First-principles data

| formula | space group | method | remark | result | observed |
|---|---|---|---|---|---|
| pyrite-type ruthenium(IV) sulfide | - | DFT (PBEsol) | without LO-TO splitting | highest zone-center phonon 438 cm⁻¹ | - |
| lithium gallium disulfide | I-42d | PBE0 | - | theoretical band gap 5.00 eV | LiGaS2 (orthorhombic Pna21): band gap 4.15 eV (single crystal, optical absorption) |
| RuCuAl2 | P4/mmm | DFT (PBEsol) | - | resistivity times mean free path, ρλ (mean over directions) 12.03 10⁻¹⁶ Ω m²; resistivity times mean free path, ρλ (in the basal plane) 11.98 10⁻¹⁶ Ω m²; resistivity times mean free path, ρλ (along c) 12.13 10⁻¹⁶ Ω m²; Poisson's ratio (Hill average) 0.274; longitudinal speed of sound in a polycrystal 6.493 km/s; transverse speed of sound in a polycrystal 3.622 km/s | - |
| BaAlGa | P-6m2 | r2SCAN meta-GGA | - | elastic Debye temperature 270.7 K | - |